Calculated properties

Within DFT (r2SCAN), monoclinic PbHfO3 (lead hafnium oxide) (P21/c, #14) is found to have an enthalpy of formation of -2.7 eV/atom.

InZr2N MAX phase was studied in DFT (r2SCAN), where its enthalpy of formation equals -1.2 eV/atom.

Within DFT (r2SCAN), orthorhombic Sr23O26 (Pmmm, #47) is found to have an enthalpy of formation of -2.8 eV/atom.

Experimentally, IrSi (Pnma) has a formation enthalpy of -128.8 kJ/mol, or -0.6675 eV/atom (powder, high-temperature direct synthesis calorimetry). MnP-type iridium monosilicide was studied in DFT (r2SCAN), where its enthalpy of formation equals -0.7 eV/atom.

Within hybrid DFT (HSE06), B-type thulium monosilicate is found to have an enthalpy of formation of -3.6 eV/atom.

monoclinic Ti4ScN4 (P2/c, #13) was studied in DFT (r2SCAN), where its enthalpy of formation equals -1.8 eV/atom.

Measurements on SiS2 (Ibam) find a formation enthalpy of -250 kJ/mol (298 K, thermochemical tables). Within HSE06+D3, tetragonal SiS2 (silicon(IV) sulfide) (P42/nmc, #137) is found to have an enthalpy of formation of -0.7 eV/atom.

Within DFT (r2SCAN), hexagonal MoNb2B6 (P6/mmm, #191) is found to have an enthalpy of formation of -0.6 eV/atom.

Within DFT (r2SCAN), Ga9As8N (P1) is found to have an enthalpy of formation of -0.4 eV/atom.

Within DFT (r2SCAN), orthorhombic ordered Mg0.75Zn0.25S (Pmn21, #31) is found to have an enthalpy of formation of -1.5 eV/atom.

rhombohedral Sc3RbO5 (R32, #155) was studied in DFT (r2SCAN), where its enthalpy of formation equals -3.4 eV/atom.

Within r2SCAN+D4, orthorhombic CuAgSb2S4 (Pmc21, #26) is found to have an enthalpy of formation of -0.3 eV/atom.

Mn4GaB4 (Immm) was studied in DFT (r2SCAN), where its enthalpy of formation equals -0.3 eV/atom.

Within DFT (r2SCAN), RbAg7Al7MoF32 (P1) is found to have an enthalpy of formation of -2.9 eV/atom.

monoclinic CsSbO2 (C2/c, #15) was studied in r2SCAN+rVV10, where its enthalpy of formation equals -1.7 eV/atom.

Within r2SCAN+rVV10, orthorhombic SnSrF4 (Pcca, #54) is found to have an enthalpy of formation of -3.4 eV/atom.

Ag (P-3m1) was studied in r2SCAN+rVV10, where its enthalpy of formation equals 0.1 eV/atom.

tetragonal Pd4CaBaSi4 (P4/mmm, #123) was studied in DFT (r2SCAN), where its enthalpy of formation equals -0.7 eV/atom.

Within DFT (r2SCAN), trigonal Zr4Li3O2 (P-3m1, #164) is found to have an enthalpy of formation of -1.2 eV/atom.

monoclinic InSc15Fe7SrS32 (Cm, #8) was studied in DFT (r2SCAN), where its enthalpy of formation equals -1.7 eV/atom.

Within r2SCAN+rVV10, monoclinic MgAc2SiN4 (P21/m, #11) is found to have an enthalpy of formation of -1.4 eV/atom.

orthorhombic NbCuF8 (Cmmm, #65) was studied in r2SCAN+rVV10, where its enthalpy of formation equals -2.6 eV/atom.

Within DFT (r2SCAN), TaPt2 (P-3m1) is found to have an enthalpy of formation of -0.4 eV/atom.

Within DFT (LDA), tetragonal Pd4Te (P-421c, #114) is found to have an enthalpy of formation of -0.2 eV/atom.

Within r2SCAN+rVV10, monoclinic ZrZnK2Se4 (Cm, #8) is found to have an enthalpy of formation of -1.4 eV/atom.

cubic CuLi2P (F-43m, #216) was studied in hybrid DFT (HSE06), where its enthalpy of formation equals -0.6 eV/atom.

Within DFT (r2SCAN), cubic SnZn3Cu2Ni2 (Pn-3m, #224) is found to have an enthalpy of formation of -0.1 eV/atom.

Within DFT (r2SCAN), orthorhombic Cd2Na3SbO6 (Fddd, #70) is found to have an enthalpy of formation of -1.7 eV/atom.

monoclinic V12Ca3SbO32 (Cm, #8) was studied in hybrid DFT (HSE06), where its enthalpy of formation equals -2.5 eV/atom.

hexagonal Sn5Nb16C12 (P-6m2, #187) was studied in r2SCAN+rVV10, where its enthalpy of formation equals -0.6 eV/atom.

Within hybrid DFT (HSE06), orthorhombic TiInTl3GeO10 (Pmc21, #26) is found to have an enthalpy of formation of -1.4 eV/atom.

Li2Zn5RuMo16O56 (P1) was studied in DFT (r2SCAN), where its enthalpy of formation equals -1.9 eV/atom.